rhombohedral CsPrS<sub>2</sub> (No. 166), (0001) surface
functional: r2SCAN+rVV10
surface energy: 0.52 J/m2

monoclinic SrLaMoTcO<sub>6</sub> (No. 4)
functional: r2SCAN+U
net moment: 0.00 μB/atom

trigonal NaBa<sub>2</sub>C<sub>6</sub>S<sub>2</sub> (No. 164)
functional: DFT (PBEsol)
volume: 17.7 Å³/atom

triclinic ordered W<sub>0.5</sub>Mo<sub>0.5</sub>S<sub>4</sub> (No. 1), start: r²SCAN, carriers: holes
functional: G₀W₀@r2SCAN
remark: or more
hole mass by G0W0, in the heaviest direction: 50 mₑ

tetragonal InGa<sub>6</sub>N<sub>7</sub> (No. 119)
functional: HSE06 hybrid DFT
calculated band gap: 2.33 eV

orthorhombic Gd<sub>2</sub>TiO<sub>5</sub>
functional: HSE06, on the structure from r2SCAN
electronic permittivity: 3.95

rhombohedral MgGa<sub>2</sub>N<sub>2</sub> (No. 166)
functional: r2SCAN meta-GGA
bulk modulus: 150 GPa

orthorhombic ScHfB<sub>4</sub> (No. 71), (112) surface
functional: DFT (PBEsol)
surface energy: 3.07 J/m2

orthorhombic ZnSnN<sub>2</sub> (No. 33), (110) surface
functional: r2SCAN meta-GGA
work function: 5.08 eV
experimental value: ZnSnN2 (Pna21): work function 4.04 eV (film, (001) face, UPS)

triclinic Na<sub>4</sub>Cu<sub>2</sub>TiGeO<sub>8</sub> (No. 2)
functional: derived from displacements and Berry phases for the dielectric response (r2SCAN+U)
lowest polar vibration: 139 cm⁻¹

monoclinic ordered Ge<sub>0.5</sub>Si<sub>0.5</sub> (No. 4), (101) surface
functional: r2SCAN meta-GGA
surface energy: 1.41 J/m2

orthorhombic B<sub>2</sub>AsP (No. 33)
functional: HSE06 hybrid DFT
calculated band gap: 1.82 eV

rhombohedral SrGe(BO<sub>3</sub>)<sub>2</sub> (No. 148)
functional: r2SCAN meta-GGA
net moment: 0.00 μB/atom

Ti2MoC2N (P-3m1)
functional: r2SCAN meta-GGA
density: 6.38 g/cm³
energy above competing phases: 80 meV/atom
cohesive energy: 6.83 eV/atom
states at Fermi level: 0.41 per eV per atom

PdSnSe (Pca21), (010) surface
functional: r2SCAN+rVV10
work function: 5.54 eV

orthorhombic BeCN<sub>2</sub> (No. 38)
functional: r2SCAN+rVV10
volume: 9.1 Å³/atom

rhombohedral Mo<sub>3</sub>S<sub>3</sub>Br (No. 148), (2-1-13) surface
functional: r2SCAN+rVV10
surface energy: 0.65 J/m2

tetragonal Ac<sub>2</sub>MnO<sub>4</sub> (No. 138)
functional: r2SCAN+U
energy of formation: -3.16 eV/atom

orthorhombic CsKIn<sub>2</sub>Sb<sub>8</sub> (No. 31)
functional: AMSET without the carriers' screening of phonons (r2SCAN's bands fitted to HSE06's, with spin-orbit coupling)
Seebeck coefficient with 10¹⁹ electrons per cm³ at 600 K by AMSET: -248 μV/K
rate at which polar phonons scatter electrons in the pure crystal at 600 K: 43.3 per ps

rhombohedral ScZrN<sub>2</sub> (No. 166), spin-orbit: if heavy
functional: r2SCAN meta-GGA
phonon-limited resistivity at 300 K along the best direction: 13.16 μΩ cm
ratio of the highest to the lowest resistivity by direction: 1.07
phonon-limited resistivity at 77 K by Ziman's formula in r2SCAN, with any correction for spin-orbit coupling: 0.74 μΩ cm
rise of the phonon-limited resistivity with temperature at 300 K in r2SCAN, with any correction for spin-orbit coupling: 0.475 % per K
Drude lifetime of the electrons at 300 K in r2SCAN, with any correction for spin-orbit coupling: 8.5 fs
plasma energy in r2SCAN, with any correction for spin-orbit coupling: 6.55 eV

hexagonal K<sub>2</sub>HfReO<sub>6</sub> (No. 187)
functional: r2SCAN+rVV10
bulk modulus: 106 GPa

Fe3CoSi4 (P3)
functional: r2SCAN meta-GGA
net moment: 0.39 μB/atom

Co2AlSi2 (P3m1)
functional: r2SCAN meta-GGA
calculated band gap: 0.00 eV

monoclinic MgBe<sub>3</sub>Te<sub>4</sub> (No. 6), temperature: 300, carriers: holes, doping: 19
functional: r2SCAN meta-GGA
ratio of the best axis's peak power factor with holes at 300 K by AMSET to the worst axis's at that doping: 1.1
peak figure of merit with holes at 300 K for an assumed lattice: 0.27
holes' deformation potential: 2.1 eV
electronic permittivity, as AMSET was given it: 6.4

tetragonal HfCuSi<sub>2</sub> (No. 129)
functional: DFT (PBEsol)
calculated band gap: 0.00 eV

tetragonal Cu<sub>2</sub>BeSiSe<sub>4</sub> (No. 82)
functional: DFT (PBEsol)
highest zone-centre line's slope with pressure: 10.54 cm⁻¹ per GPa
highest zone-centre line's Grüneisen parameter: 1.71
highest Raman-active line's slope with pressure: 10.54 cm⁻¹ per GPa
least Grüneisen parameter of a zone-centre line above 50 cm⁻¹: -1.38
bulk modulus under hydrostatic pressure: 79 GPa
highest vibration at Γ, without the longitudinal shift: 485 cm⁻¹

trigonal Tm<sub>6</sub>C<sub>2</sub>O<sub>2</sub>N (No. 164)
functional: r2SCAN meta-GGA
remark: 4f moments left out
net moment: 0.00 μB/atom

Zr2OsPtSb2 (P21/m), (11-1) surface
functional: r2SCAN meta-GGA
surface energy: 1.17 J/m2

cubic Ca<sub>2</sub>HgGe (No. 225), (211) surface
functional: r2SCAN meta-GGA
work function: 3.01 eV

triclinic Ba<sub>2</sub>RuC<sub>18</sub>H<sub>18</sub>Cl<sub>6</sub> (No. 2)
functional: r2SCAN+rVV10
density: 2.72 g/cm³
energy above competing phases: 80 meV/atom
cohesive energy: 4.94 eV/atom

In4Al3P7 (I-4m2)
functional: r2SCAN meta-GGA
volume: 23.4 Å³/atom

tetragonal ordered In<sub>0.5</sub>Al<sub>0.5</sub>Sb (No. 122), temperature: 300
functional: Boltzmann equation in r2SCAN+rVV10
mean lattice thermal conductivity at 300 K by the Boltzmann equation in r2SCAN: 14.58 W/(m K)
lattice thermal conductivity in its worst direction at 300 K by the Boltzmann equation in r2SCAN: 13.61 W/(m K)
ratio of the best direction's lattice thermal conductivity to the worst's at 300 K by the Boltzmann equation in r2SCAN: 1.11
mean width of the phonons, as a share of their frequency, at 300 K by the Boltzmann equation in r2SCAN: 0.59 %
share of the lattice thermal conductivity that is tunnelling between modes at 300 K by the Boltzmann equation in r2SCAN: 0.70 %